Computed values

Formula	Space group	System	experimental value	Theory	Remark	Calculated smallest direct gap [eV]
InAl2P3(11-20)	P3m1, No. 156	slab thickness = 4.0 Å	-	PBE+D3	-	2.296
W2MoS6	Cm, No. 8	2D form, layer number N = 1	-	rev-vdW-DF2	-	1.850
Cu2InAlO4(10-10)	P-3m1, No. 164	slab thickness = 5.4 Å	-	PBE+U+D3(BJ)	-	1.521
monoclinic arsenic triselenide	P21/c, No. 14	-	As2Se3 (phase not stated): smallest direct gap = 2.2 eV (single crystal, optical absorption and photoconduction)	PBE0@PBE	-	2.986
cadmium indium selenide(1 0 1)	I-42m, No. 121	slab thickness = 5.3 Å	bulk CdIn2Se4 (P-42m): smallest direct gap = 1.72 eV (photocurrent spectral response in a photoelectrochemical cell)	optB86b-vdW	-	1.244
carbon dioxide	-	thin (0001)-oriented layer, ~8 Å thick, outermost O replaced by Se	-	HSE06@PBE	-	2.988
NaTaO3	R3c	(11-20) surface, 5.5 Å film	bulk NaTaO3 (orthorhombic, Pnma): band gap = 4.1 eV (direct)	PBE0@PBE	-	6.421
Mg4ZnS5	C2/m	(100) surface, 21.2 Å film	-	HSE06@PBE	-	2.378
Li4CdP2	R-3m, No. 166	-	-	PBE+D3(BJ)	-	1.378
MgCdZn2O4	Amm2	-	-	HSE06	-	2.283
monoclinic GaAlO3(1 0 0)	C2/m, No. 12	slab thickness = 11.7 Å	GaAlO3 (alloy, R-3c): band gap = 6.45 eV (film, XPS energy-loss onset)	HSE06@PBE	-	4.961
rock-salt barium telluride(1 1 0)	Fm-3m, No. 225	slab thickness = 12.3 Å	-	HSE06	-	1.938
hafnium titanate(1 0 0)	Pmma, No. 51	slab thickness = 5.8 Å	-	HSE06	-	4.122
Cd2SeTe(11-20)	P3m1, No. 156	slab thickness = 8.9 Å	-	PBE0@PBE	-	2.928
YAl4N5(1 0 0)	C2/m, No. 12	slab thickness = 8.7 Å	-	PBEsol	doubtful: the gap is so narrow that the bands may be crossed or inverted	0.453
InGaAl2P4	Cm	(010) surface, 5.9 Å film	-	r2SCAN	-	0.768